{"formula": "Sc₄IrCo", "sg": "P4/mmm, no. 123", "xc": "PBEsol", "volume per atom [Å^3/atom]": 18.9}
{"formula": "Ag₂RuBr₆", "sg": "R3̄, no. 148", "xc": "optPBE-vdW", "volume per atom [Å^3/atom]": 27.7}
{"formula": "V₄TiC₅", "sg": "R3̄m, no. 166", "case": "external pressure of 1.5 GPa", "xc": "HSE06", "volume per atom [Å^3/atom]": 8.9}
{"formula": "Fe₃Pt₁₂Al", "sg": "P4/mmm, no. 123", "case": "under biaxial strain of +2.25% in the (001) plane", "xc": "HSE06", "remark": "doubtful", "volume per atom [Å^3/atom]": 14.9}
{"formula": "LaCo₁₂B₆", "sg": "R3̄m, no. 166", "xc": "r2SCAN", "remark": "doubtful", "volume per atom [Å^3/atom]": 10.0}
{"formula": "Hf2SiGe3", "sg": "C2", "xc": "r2SCAN", "volume per atom [Å^3/atom]": 17.1}
{"formula": "Mn₂Cu₉Sb", "sg": "P4/mmm, no. 123", "case": "external pressure of 3 GPa", "xc": "PET-OMat-S (machine-learned potential)", "volume per atom [Å^3/atom]": 12.9}
{"formula": "β-Mg₂Si", "case": "+2.4% uniaxial strain parallel to [111]", "xc": "r2SCAN", "volume per atom [Å^3/atom]": 21.5, "experiment": "unstrained Mg2Si (Fm-3m): volume 21.34 Å³/atom (diffraction)"}